DFT results

| crystal | space group | case | functional | remark | result | experimental value |
|---|---|---|---|---|---|---|
| MgTe | R-3m | temperature: 900, bands: hse06, carriers: electrons, doping: 19 | AMSET without the carriers' screening of phonons (r²SCAN's bands fitted to HSE06's, with spin-orbit coupling) | - | μe (AMSET, 900 K) 13 cm²/(V s); electron drift mobility along the second-best axis at T = 900 K from AMSET 16 cm²/(V s); polar optical phonon (POP) fraction of intrinsic electron scattering at 900 K 97 %; Fröhlich scattering rate for electrons in the pristine material at 900 K 291.1 per ps; AMSET carrier mobility at an n-type doping level of 10¹⁹ cm⁻³ and T = 900 K 13 cm²/(V s); electrical conductivity at an electron concentration of 10¹⁹ cm⁻³ and 900 K (AMSET) 20 S/cm | - |
| Mn2 O6 Ti1 | P-31m, no. 162 | - | r²SCAN+U | - | enthalpy of formation -2.3 eV per atom | - |
| AlV7O16 | C2/c | - | r²SCAN+U | - | enthalpy of formation -2.5 eV per atom | - |
| Pb2FeOsO6 | R3 | - | HSE | - | calculated bandgap 1.7 eV | - |
| krutaite (CuSe2) | - | - | isotropic Eliashberg theory in r²SCAN | - | Tc from the isotropic Eliashberg equations using r2SCAN with any SOC correction applied 2.0 K | - |
| B2 H1 Mn2 | I4_1/amd, no. 141 | - | r²SCAN | - | mean atomic volume 7 Å^3/atom | - |
| RuPtAl2 | P4/mmm | spin-orbit: if heavy | the bands' velocities (r²SCAN, with PBEsol's spin-orbit correction) | - | Drude plasma frequency calculated with r2SCAN 4.71 eV | - |
| Hf1 O2 | Pnma, no. 62 | - | PBE0 | - | enthalpy of formation -3.5 eV per atom | Hf1 O2 (phase not stated): formation enthalpy -271.5 kcal/mol (298 K) |
| hcp Re | P6_3/mmc, no. 194 | - | r²SCAN | - | mean atomic volume 15 Å^3/atom | volume 14.71 Å³/atom (diffraction) |
| MnAl3N4 | P-43m | - | r²SCAN | - | spectral width of the transparent region above the lowest plasmon frequency 0.35 eV; bandwidth of hyperbolic dispersion 0.00 eV; C*ab 20; L* 35; red–green coordinate a* 7; b* color value (+ yellow, − blue) -19 | - |
| Ge1 In1 S3 | P-31m, no. 162 | - | DD-r²SCANH with spin-orbit coupling | - | smallest vertical gap relative to the band gap Eg, both from DD-r2SCANH 0.72 eV | - |
| MgSiXe4F14 | I4 | - | r²SCAN, static, by perturbation theory | - | powder-averaged static SHG coefficient 1.93 pm/V; maximum co-polarised NLO coefficient d in the static limit 4.31 pm/V | - |
| B1 H4 P1 | P2_12_12_1, no. 19 | - | r²SCAN+rVV10 | - | magnetic moment per atom 0.0 μB per atom | - |
| tetragonal rutile SnO2 | - | - | r²SCAN+rVV10 | - | density 6.95 g/cm3; decomposition energy ΔEd (compound minus competing phases) -548 meV atom⁻¹; atomization energy per atom 5.01 eV per atom | density 6.9 g/cm³ (cassiterite, average for mineral), cohesive energy 330 kcal/mol (atomization energy per formula unit) |
| Ca1 Sn4 Te5 | I4/mmm, no. 139 | - | HSE | - | calculated minimum direct band gap 0.53 eV | - |
| Ba1 O6 Ru3 | Cmcm, no. 63 | - | r²SCAN | the magnetic order is undecided | magnetic moment per atom 0.0 μB per atom | - |
| B6 Ba1 Ge2 | R3m, no. 160 | (01-15) slab | r²SCAN | may be polar | γ_surf 1.4 J/m^2 | - |
| Hf2Ti3GeO12 | Pc | - | r²SCAN | - | mean atomic volume 10 Å^3/atom | - |
| Hg3 In1 S4 | I-42m, no. 121 | - | GGA-PBEsol | - | density 6.71 g/cm3; electronic density of states at the Fermi level N(EF) 0.27 per eV per atom | - |
| Hf2 Ni1 S4 | C2/m, no. 12 | - | r²SCAN | - | magnetic moment per atom 0.0 μB per atom | - |
| SiHBr | P21/m | - | HSE | - | calculated bandgap 3.0 eV | - |
| Cu2 Nb1 O11 Ta3 | Cc, no. 9 | temperature: 300 | r²SCAN+U | - | maximum directional κL at 300 K from the r2SCAN+U phonon Boltzmann transport equation 2.03 W/m-K; directionally averaged isotopically pure lattice thermal conductivity κ_lat at 300 K from the Boltzmann transport equation with r²SCAN+U 1.59 W/m-K; Γ_4ph/Γ_total of heat-carrying phonons at 300 K (r2SCAN+U, BTE) 24.3 %; thermal-conductivity-weighted median phonon mean free path Λ50 at 300 K (Boltzmann transport, r2SCAN with Hubbard U) 3.1 nm; BTE-calculated LTC along the a axis at 300 K using r2SCAN+U 1.34 W/m-K; r2SCAN+U phonon thermal conductivity in the b direction at 300 K from the Boltzmann transport equation 1.37 W/m-K | - |
| Mg1 N3 Ti2 | Immm, no. 71 | spin-orbit: if heavy | phonons alone in r²SCAN, at 300 K | - | resistivity due to electron-phonon scattering at 300 K 26.32 μΩ cm; electron MFP at 300 K (r²SCAN, incl. SOC correction if any) 5.5 nm | - |
| Al1 O3 Rh1 | P6_3/mmc, no. 194 | temperature: 300 | r²SCAN | - | largest principal value of the r2SCAN BTE lattice thermal conductivity tensor at 300 K 129.36 W/m-K; mean κ_lat at 300 K with no phonon–isotope scattering (r2SCAN phonon BTE) 99.62 W/m-K; four-phonon (4ph) share of scattering among the phonons responsible for heat transport at 300 K from the Peierls–Boltzmann equation in r2SCAN 1.9 %; phonon mean-free-path at a normalised accumulated thermal conductivity of 0.5 at 300 K (Peierls–Boltzmann equation, r²SCAN) 107.4 nm; BTE-calculated LTC along the a axis at 300 K using r2SCAN 129.36 W/m-K; κ_lat,b (300 K, BTE, r2SCAN) 129.36 W/m-K | - |
| Fe4CoPd | P3m1 | - | r²SCAN | - | maximum on-site magnetic moment 3.14 μB; volume magnetization μ0M 2.19 T; absolute spin polarisation at the Fermi level 70 %; magnetic energy difference ΔE = E_other − EFM (lowest-energy other order) 95 meV per magnetic atom | - |
| As2 Ba1 Be8 P4 | Immm, no. 71 | - | r²SCAN+rVV10 | - | mean atomic volume 15 Å^3/atom | - |
| K2Pt2Ge | C2221 | - | r²SCAN | - | phonon contribution to the resistivity at T = 300 K along the best-conducting axis 29.75 μΩ cm | - |
| Br3 In1 | P-3, no. 147 | - | r²SCAN | - | decomposition energy ΔEd (compound minus competing phases) 29 meV atom⁻¹ | - |
| F6 Ge1 Hg1 | P-1, no. 2 | - | r²SCAN | - | mean atomic volume 12 Å^3/atom | - |
| C2 Mg2 O3 Ti3 | R-3m, no. 166 | (10-17) slab | r²SCAN | - | γ_surf 1.7 J/m^2 | - |
| Cu6 La12 O25 | C2, no. 5 | - | r²SCAN+U | - | thermal-conductivity-weighted median phonon mean free path Λ50 at 300 K (Boltzmann transport, r2SCAN with Hubbard U) 14.3 nm; Γ_4ph/Γ_total of heat-carrying phonons at 300 K (r2SCAN+U, BTE) 12.9 % | - |
| Sc2MgB6 | Pbam | - | r²SCAN | - | calculated bandgap 0.0 eV | - |